compound	space group	theory	V/N [Å³/atom]	expt.
CeNiGa2	#65	r2SCAN meta-GGA	18.9	-
Ca2Pt4ZnAl3	#115	r2SCAN meta-GGA	18.4	-
Na2TlRhCl6	R3	r2SCAN+rVV10	25.0	-
C9H18N4O2	#2	r2SCAN+rVV10	7.7	-
Na6Si2S7	C2/c	r2SCAN meta-GGA	22.3	-
CH3ClN4O4	#14	r2SCAN+rVV10	10.2	volume 10.78 Å³/atom (200 K, diffraction)
Tl2Ca2USe6	#12	r2SCAN+rVV10	30.5	-
LaAg4In8	I4/mmm	r2SCAN meta-GGA	22.8	-